Mn₃Fe₃Si₂ [I2₁3] by DFT-PBE → magnetic moment 1.47 μB per atom
CH₂B₂O₂ [I2₁2₁2₁] by DFT-PBE → volume 12.4 Å³ per atom
La₅NiGa₂ [Fmmm] by DFT (r2SCAN) → density 6.53 g/cm³, energy above competing phases 30 meV/atom, cohesive energy 4.16 eV/atom, states at Fermi level 0.90 per eV per atom
rock-salt ScP [Fm-3m] by DFT-PBE → density 3.36 g/cm³, energy above competing phases -407 meV/atom, cohesive energy 5.32 eV/atom, states at Fermi level 0.13 per eV per atom; vs lab value: density = 3.28 g/cm³ (X-ray), cohesive energy = 1062 kJ/mol (heats of formation)
lithium disilicate (Li₂Si₂O₅) [Aem2] by DFT (r2SCAN) → magnetic moment 0.00 μB per atom
cesium telluride (Cs₂Te) [Fm3̄m] by DFT (r2SCAN) → formation energy -1.24 eV per atom; vs lab value: Cs2Te (Pnma): formation enthalpy = -361.42 kJ/mol (solution calorimetry)
Zr₆CoBi₂ [P6̄2m] by DFT (r2SCAN) → magnetic moment 0.00 μB per atom
NaMn₂N₃ [C2] by DFT (r2SCAN) → volume 9.5 Å³ per atom
BaAcCu₂O₅ [P4/mmm] by DFT (r2SCAN) → density 7.56 g/cm³, energy above competing phases 38 meV/atom, cohesive energy 5.12 eV/atom, states at Fermi level 0.35 per eV per atom
Y2Co9Ni6Cu2 [C2/m] by DFT (r2SCAN) → formation energy -0.11 eV per atom
1T'-TaTe2 [C2/m] by DFT-PBE → formation energy -0.36 eV per atom
V₂MoO₈ [P1] by r²SCAN+rVV10 → volume 16.4 Å³ per atom; vs lab value: V2MoO8 (Cmm2): volume = 13.18 Å³/atom (diffraction)
cubic K2TeBr6 [Fm-3m] by DD-r²SCANH with spin-orbit coupling → excess of the least direct gap over the band gap by DD-r2SCANH 0.36 eV
CdMnCrO₄ [P4₁22] by r²SCAN+U → volume 11.6 Å³ per atom
RuGa₃ [P4₂/mnm] by DFT (r2SCAN) → volume 17.6 Å³ per atom; vs lab value: volume = 17.56 Å³/atom (diffraction)
EuMgPd₂ [P6₃/mmc] by DFT-PBE → formation energy -0.67 eV per atom
Lu₃Ir₇B₂ [R3̄m], no spin by DFT-PBE → shear modulus 78 GPa, Young's modulus 209 GPa
pyrochlore aluminum fluoride, no spin by DFT (r2SCAN) → density 2.50 g/cm³, cohesive energy 5.41 eV/atom; vs lab value: AlF3 (R-3c): density = 3.197 g/cm³ (293 K), cohesive energy = 2067.5 kJ/mol (298.15 K, enthalpy of atomisation at 298 K)
(011̄1) δ-Ni₂Al₃ surface, no spin by DFT (r2SCAN) → work function 4.42 eV
YAlO3 [Pnma] by DD-RSH-CAM with spin-orbit coupling → theoretical excess of the least direct gap over the band gap by DD-RSH-CAM 0.00 eV
KCuThS3 [Cmcm] by HSEsol → theoretical least direct gap 3.00 eV, density 4.88 g/cm³, energy above competing phases -20 meV/atom; vs lab value: band gap = 2.95 eV (optical measurement)
Tl4InTe3 [P1] by DFT-PBEsol → formation energy -0.26 eV per atom
Ga₂Si₄O₁₁ [P1̄] by r²SCAN+rVV10 → magnetic moment 0.00 μB per atom
Ag₂ScInS₄ [P3m1] by r²SCAN+rVV10 → formation energy -0.99 eV per atom